At the optB88-vdW level, Ag$_{12}$Sn$_{2}$BiAs (space group I4/mmm) shows a calculated bandgap of 0.00 eV. According to optB88-vdW, URhAl (space group P-62m) (ε_[0001] = +1.5%, uniaxial) has a calculated bandgap of 0.00 eV. When unstrained URhAl (P-62m) is measured, the band gap is 0 eV (a metal, no gap). According to HSE06+D3, beta-O has a calculated bandgap of 4.27 eV. At the DFT (r2SCAN) level, AgZn$_{5}$ (space group P-62m) shows a lattice parameter a of 4.824 Å, a c-axis lattice parameter of 4.319 Å, a density of 8.294 g/cm3, an average nearest-neighbor distance ⟨d$_{NN}$⟩ of 2.684 Å and a shortest Ag–X distance (X any atom) of 2.731 Å. At the evGW0@r²SCAN level, SrPbW$_{2}$O$_{8}$ (space group I-4) shows a calculated bandgap of 6.00 eV. At the DFT (r2SCAN) level, NiBiNO (space group P4/nmm) shows an average DOS within approximately ±0.2 eV of the Fermi level of 0.214 states/eV per atom. According to hybrid DFT (HSE06), cubic K2SnBr6 (space group Fm-3m) has a calculated bandgap of 2.24 eV. At the DFT (LDA) level, Cs2ZnSi (space group Cmcm) shows an effective mass of electrons of 0.30 m0. According to TPSS, K$_{2}$PdS$_{2}$ (space group Cmc2$_{1}$) has an effective mass of electrons of 0.80 m0. According to GFN1-xTB (tight binding), Ir8Ni (space group I4/mmm) (+1% biaxial strain in the (110) plane) has a volume of 15.3 Å3/atom. According to revTPSS, AlCuS$_{2}$ (space group R-3m) (fixed ScCuS$_{2}$ cell) has an effective mass of electrons of 0.39 m0. In experiments on unstrained AlCuS2 (I-42d), the electron mass is 0.12 m_e (single crystal, exciton reflectivity analysis). At the SevenNet-l3i5 (machine-learned potential) level, EuOBr (space group R-3m) shows a lowest q = 0 optical phonon frequency ν$_{opt}$ (minus sign if imaginary) of 54.89 cm^-1. According to hybrid DFT (HSE06), SrTiB$_{4}$ (space group P6/mmm) has a calculated bandgap of 0.00 eV. According to PET-OMat-S (machine-learned potential), RuIrNi$_{2}$Al$_{4}$ (space group Pmm2) (+2.25% isotropic strain within the (001) plane) has a volume of 13.2 Å3/atom. According to QSGW, AlNbO$_{4}$ (space group Cmcm) has a calculated E$_{g}$^dir of 6.931 eV. At the hybrid DFT (HSE06) level, TaMn$_{4}$Al$_{3}$ (space group P4/mmm) shows a calculated bandgap of 0.00 eV. At the TM level, LiNi$_{2}$Al (space group P4/mmm) (fixed MgNi$_{2}$Al cell) shows an average DOS within approximately ±0.2 eV of the Fermi level of 0.476 states/eV per atom and a mean Fermi speed of 4.701 10⁵ m/s. At the HSEsol level, Co$_{2}$NiGa (space group P4/mmm) shows a calculated bandgap of 0.00 eV. According to MS-B86bl, Cu3Ge (space group Pm-3m) (at 9 GPa) (remark: doubtful: the average over energy may be far from the value at the Fermi level itself, and can even change the other way) has an average DOS within approximately ±0.4 eV of the Fermi level of 0.285 states/eV per atom. At the PBEsol+DMFT level, CoSe$_{2}$ (space group C2/m) shows a largest local d moment surviving at long times in the paramagnet of 0.226 μB, a highest instantaneous on-site magnetic moment of the d electrons of 1.396 μB and a m*/m$_{band}$ of 1.352. At the EAM (force field) level, Fe$_{3}$Co$_{3}$Pt$_{2}$Ni$_{2}$ (space group Pm) (remark: doubtful: it relaxed to a cell whose proportions differ from the given one's by over 8%) shows a bulk modulus of 209 GPa. At the PET-OMat-S (machine-learned potential) level, ScPtCoCu (space group Pmmm) shows a formation energy of -0.50 eV per atom. At the HSE06+D3(BJ) level, C$_{18}$H$_{10}$Cl$_{2}$O$_{2}$Te$_{2}$ (space group P-1) (remark: doubtful: it includes the strain energy of another functional's geometry) shows a formation energy of -0.05 eV per atom. At the optB88-vdW level, Ag$_{4}$Au$_{5}$Zn (space group P2/m) (remark: doubtful: it includes the strain energy of another functional's geometry) shows a formation energy of -0.08 eV per atom.